Computed values

| Formula | Space group | System | Method | Result | expt. |
|---|---|---|---|---|---|
| MoCa2SrO6 | P-1 | - | r2SCANh | net magnetization 0.00 μB per atom | - |
| MoMn2Cl7 | P1 | transition: Curie | PBE+U linear response | Curie-Weiss temperature from linear response -79 K | - |
| Cu3Cs2Te2F | R-3m | - | GGA-PBE | mean atomic volume 33.9 Å^3/atom | - |
| perovskite calcium tantalum oxynitride | - | - | GGA-PBE | calculated bandgap 0.82 eV | band gap = 2.4 eV (orthorhombic perovskite, powder, diffuse reflectance) |
| NbZrTe4 | P2/m | - | r2SCAN+D4 | mean atomic volume 29.1 Å^3/atom | - |
| NaNpGeO6 | P312 | - | r²SCAN | net magnetization 0.00 μB per atom | - |
| CoMnB2 | P21/m | - | r²SCAN | net magnetization 0.00 μB per atom | Co0.5Mn0.5B (alloy, Pnma): saturation moment per atom = 0.4245 μB (VSM) |
| InCoAc6Ge | Immm | - | r²SCAN | mean atomic volume 36.2 Å^3/atom | - |